First-principles data

compound; space group; case; functional; remark; result; measured
LaCrSbO6; Cc; temperature: 300; Boltzmann equation in the hybrid HSE06; without scattering by spins; "mean lattice thermal conductivity at 300 K by the Boltzmann equation in HSE06 4.25 W/(m K); lattice thermal conductivity in its worst direction at 300 K by the Boltzmann equation in HSE06 3.76 W/(m K); ratio of the best direction's lattice thermal conductivity to the worst's at 300 K by the Boltzmann equation in HSE06 1.23"; -
TaW; Pm-3m; -; DFT-r2SCAN; -; volume 16.8 Å³/atom; -
PdP4; P21/c; -; DFT-r2SCAN; -; volume 17.0 Å³/atom; -
Ga4BiSb3; P-43m; wavelength: 250, thickness: 10; DFT-PBEsol; -; "reflectance at 250 nm 62 %; plasmonic quality −ε1/ε2 at 250 nm 0.80; lightness L* 71; redness a* 4; yellowness b* -3; chroma C* 4"; -
ordered Mg0.25Zn0.75O; Cm; -; DFT-r2SCAN; -; electronic permittivity by r2SCAN 3.80; -
sulvanite Cu3VS4; P-43m; -; TASK; -; calculated band gap 1.33 eV; band gap 1.3 eV (infrared absorption edge)
SrPd5; P6/mmm; -; linear response in r2SCAN; -; electron-phonon coupling λ in r2SCAN, with any correction for spin-orbit coupling 0.37; -
VFe3Si2; C2/m; (101) surface; DFT-r2SCAN; -; work function 4.64 eV; -